1. trigonal MnPt2Pd9 (space group P-3m1): GGA-PBEsol volume 14.5 Å3/atom
2. Ni2NBr (space group P-6m2): GGA-PBEsol volume 12.1 Å3/atom
3. Mn2CoAuSb2 (space group R3m): PET-OMat-S (machine-learned potential) volume 19.2 Å3/atom
4. D022 TaAl3 (space group I4/mmm), at 4 GPa: GGA-PBEsol volume 15.1 Å3/atom [observed: TaAl3 (I4/mmm) at ambient pressure: volume 15.75 Å³/atom (293 K, diffraction)]
5. orthorhombic B3N2P (space group Imm2), under uniaxial strain of -0.8% in the [100] direction: LDA volume 7.5 Å3/atom
6. trigonal SrAl2Si2 (space group P-3m1): GGA-PBE volume 22.9 Å3/atom
7. rhombohedral AlGaO3 (space group R3c): PBE+D3 volume 9.3 Å3/atom
8. tetragonal ordered AuCl0.5Br0.5 (space group I4_1md), (001) plane strained biaxially by -2.4%: GGA-PBE volume 29.4 Å3/atom
9. monoclinic YSc3InN5 (space group Cm): LDA volume 11.8 Å3/atom
10. hexagonal ZnTe (space group P6_3mc): r²SCAN volume 28.3 Å3/atom [observed: volume 27.59 Å³/atom (diffraction)]
11. tetragonal Sr2RuNbO6 (space group I4/m), (001) plane strained biaxially by -3%: GGA-PBE volume 12.4 Å3/atom
12. monoclinic In4GaYN6 (space group Cm): GGA-PBEsol volume 15.0 Å3/atom
13. rhombohedral KLiO8I2 (space group R-3m), at a pressure of 7.5 GPa: GGA-PBE volume 14.1 Å3/atom
14. orthorhombic InGa3As3Sb (space group Pmm2): GGA-PBE volume 26.6 Å3/atom
15. trigonal ZrPtSe4 (space group P-3m1), under uniaxial strain of -3% in the [11-20] direction: PBE+D3(BJ) volume 21.9 Å3/atom
16. tetragonal TaMoN (space group P4/nmm): GGA-PBE volume 12.4 Å3/atom [observed: volume 12.34 Å³/atom (diffraction)]
17. monoclinic ScCu2InO4 (space group P2/m), (001) plane strained biaxially by +1%: revPBE volume 14.3 Å3/atom
18. tetragonal Fe2Pt2Co3 (space group I4/mmm), (100) plane strained biaxially by +1.5%: MACE-MPA-0 (machine-learned potential) volume 13.1 Å3/atom
19. monoclinic CoPt2NiSi4 (space group Pm), under uniaxial strain of -3% in the [001] direction: GGA-PBE volume 13.5 Å3/atom
20. Mn2RhPd (space group P4/mmm): PET-OMat-S (machine-learned potential) (remark: not the ground state) volume 14.7 Å3/atom
21. cubic ordered Sn0.625Si0.375 (space group P-43m): GGA-PBE volume 30.0 Å3/atom
22. cubic Mg2Pb (space group Fm-3m): LDA volume 26.0 Å3/atom [observed: volume 26.38 Å³/atom (293 K, diffraction)]
23. monoclinic ordered Hf0.5Ti0.5O2 (space group Pc), under uniaxial strain of -1.5% in the [001] direction: PET-OMat-S (machine-learned potential) volume 10.9 Å3/atom
24. W: GGA-PBEsol volume 15.7 Å3/atom [observed: volume 15.85 Å³/atom (diffraction)]
25. hexagonal BiTaTe4 (space group P-6m2), under uniaxial strain of -0.75% in the [11-20] direction: rev-vdW-DF2 volume 29.9 Å3/atom
26. B2 AuZn: WC volume 15.4 Å3/atom [observed: volume 15.48 Å³/atom (diffraction)]
27. trigonal Ge2PbC3 (space group P3m1): rev-vdW-DF2 volume 14.4 Å3/atom
28. monoclinic TiPdPt2Si3Ge (space group Pm), under uniaxial strain of -2.25% in the [001] direction: GGA-PBEsol volume 15.3 Å3/atom
29. SrF2 (space group Pnma): GGA-PBE volume 15.4 Å3/atom [observed: SrF2 (Fm-3m): volume 15.54 Å³/atom (diffraction)]
30. orthorhombic MgZnSiO4 (space group I2_12_12_1), under uniaxial strain of +0.5% in the [010] direction: MACE-MPA-0 (machine-learned potential) volume 11.8 Å3/atom
31. dyscrasite (Ag3Sb) (space group Pmm2): LDA volume 18.2 Å3/atom [observed: volume 18.93 Å³/atom (diffraction)]
32. trigonal GaYP2 (space group P3m1): GGA-PBE volume 26.1 Å3/atom